Calculated properties

formula	symmetry	method	result	experimental value
cubic ZrO2	Fm-3m	HSE06@PBE	calculated smallest valence-to-conduction band gap at the same k-point 5.599 eV	ZrO2 (monoclinic, P21/c): smallest direct gap 5.3 eV (electron energy loss spectroscopy)
CdSbS$_{2}$Br	No. 12	PET-MAD-S 1.6 (machine-learned potential)	cell volume per atom 25.3 Å³/atom	volume 24.56 Å³/atom (293 K, diffraction)
YGaO$_{3}$	No. 12	MACE-MPA-0 (machine-learned potential)	isotropic shear modulus μ (Hill approximation) 52.65 GPa; E$_{Hill}$ 138.6 GPa; ν (Hill average) 0.316; longitudinal wave velocity of the polycrystalline aggregate 6.306 km s⁻¹; polycrystalline transverse sound velocity 3.268 km s⁻¹; Debye temperature from elastic constants 452.7 K	-
In$_{3}$ScN$_{4}$	No. 160	CHGNet 0.3.0 (machine-learned potential)	cell volume per atom 15.8 Å³/atom	-